DFT results

HSE run on O9Ti3Y2 (P-3c1) finished: computed bandgap energy = 4.12 eV
r2SCAN+rVV10 run on MgP2SrZn (P3m1) finished: volume per atom = 21.6 Å³ per atom
r2SCAN+rVV10 run on NbPbTe2 (P-6m2) (remark: the magnetic order is undecided) finished: magnetic moment per atom = 0.07 μB/atom
r2SCAN+rVV10 run on SbF3 (antimony trifluoride) (C2) finished: magnetic moment per atom = 0.00 μB/atom
HSE run on Ca3Y2Ti3O12 (Ia-3d) finished: computed lowest direct bandgap = 5.67 eV
r²SCAN run on CO2Ti2 (P-3m1) finished: optical permittivity ε_opt = 13.11
r2SCAN+rVV10, from the Fermi surface run on Li6ZnSi3 (P-6m2) finished: average plasma frequency = 3.36 eV
r2SCAN+rVV10 run on LiPdSnY (F-43m) finished: computed bandgap energy = 0.40 eV
PBEsol, fully quasi-harmonic run on AlNbTi2 (Fm-3m) finished: average linear CTE at 300 K from full quasi-harmonic PBEsol calculations = 8.3 ppm/°C
r²SCAN run on DyBO3 (dysprosium borate) (P212121) finished: optical permittivity ε_opt = 3.24, frequency of the lowest Γ-point optical mode = 78 1/cm, highest Γ-point phonon frequency including LO–TO splitting = 1406 1/cm
a constant relaxation time in PBEsol with spin-orbit coupling run on Bi2Cd2LiRb (P-3m1), temperature: 300, doping: 20 finished: Seebeck coefficient at 300 K and an electron concentration of 10²⁰ cm⁻³ in the constant relaxation time approximation = -56 uV/K, S (p-type, 10²⁰ cm⁻³, 300 K, constant τ) = 151 uV/K
r²SCAN run on GeNi4Si3Ta4 (Pm) finished: volume per atom = 13.4 Å³ per atom
r²SCAN run on LiPdCuSi (F-43m) finished: volume per atom = 12.3 Å³ per atom
r²SCAN run on CdPd2Zn (P4/mmm) finished: heat of formation = -0.53 eV/atom
r2SCAN+rVV10 run on AcBiBr (Cmcm) finished: heat of formation = -1.56 eV/atom
LDA run on KLiO3Se (Cc) finished: heat of formation = -1.70 eV/atom
r²SCAN run on B12Br9H3K2 (R3) finished: volume per atom = 22.5 Å³ per atom
r2SCAN+rVV10 run on Bi2MgNi2Th (P-4m2) finished: heat of formation = -0.40 eV/atom
r²SCAN run on Co3NiSiP7 (P1) finished: volume per atom = 13.1 Å³ per atom
a learned potential, in random cells that it relaxed and DFT didn't run on BeGa2SiSr2 (P-6m2), pair: Ga Si finished: chemical ordering energy from an ML potential on its own optimized structures, without DFT reoptimization = 56 meV atom⁻¹
r2SCAN+rVV10 run on AgBaBrTe (P4/nmm) finished: heat of formation = -1.49 eV/atom
r2SCAN, of the electrons alone, at long wavelengths run on Sc2Se3 (scandium(III) selenide) (R-3) finished: index of refraction = 2.883, double refraction = 0.111
r²SCAN run on RaTa2O6 (P-31m) finished: volumetric mass density = 7.78 g/cm^3, signed distance to the hull of all other phases (positive above) = -70 meV atom⁻¹, crystal binding energy relative to isolated atoms = 7.07 eV/atom
HSE run on Rb2AgRhF6 (Fm-3m) finished: computed lowest direct bandgap = 3.86 eV
r²SCAN run on LiMgPdPt (F-43m) finished: volumetric mass density = 9.70 g/cm^3, signed distance to the hull of all other phases (positive above) = 15 meV atom⁻¹, crystal binding energy relative to isolated atoms = 3.94 eV/atom, electronic DOS g(E_F) = 0.19 per eV per atom
GGA-PBEsol run on ThZrB4 (P6/mmm) finished: magnetic moment per atom = 0.00 μB/atom
r2SCAN+rVV10 run on As4Se4 (tetraarsenic tetraselenide) (P21/c) finished: volume per atom = 26.9 Å³ per atom; vs experiment: volume = 26.63 Å³/atom (diffraction)
r2SCAN, from the optical spectrum run on Ag2Ra (P6/mmm), wavelength: 633, thickness: 10 finished: plasma frequency of the Drude term = 4.14 eV
r2SCAN+rVV10 run on Ba5I6Te4 (P4/n) finished: volumetric mass density = 5.45 g/cm^3, signed distance to the hull of all other phases (positive above) = 42 meV atom⁻¹, crystal binding energy relative to isolated atoms = 3.79 eV/atom
r2SCAN+D3 run on (H3O)NO3 (nitric acid monohydrate) (R3) finished: magnetic moment per atom = 0.00 μB/atom
r²SCAN run on Cs3Rh6Bi2As4 (I4/mmm) finished: volumetric mass density = 7.43 g/cm^3, signed distance to the hull of all other phases (positive above) = 3 meV atom⁻¹, crystal binding energy relative to isolated atoms = 3.99 eV/atom, electronic DOS g(E_F) = 0.31 per eV per atom
rev-vdW-DF2 run on BiCsF4 (Cmc21) finished: heat of formation = -2.65 eV/atom